hexagonal K$_2$CdZnAs$_2$ (P$\bar{6}$m2, No. 187)
functional: HSEsol
theoretical smallest direct gap: 0.342 eV

1T-HfSe$_2$
functional: B3LYP
theoretical smallest direct gap: 2.577 eV
lab value: smallest direct gap 2.02 eV (1T, reflectivity)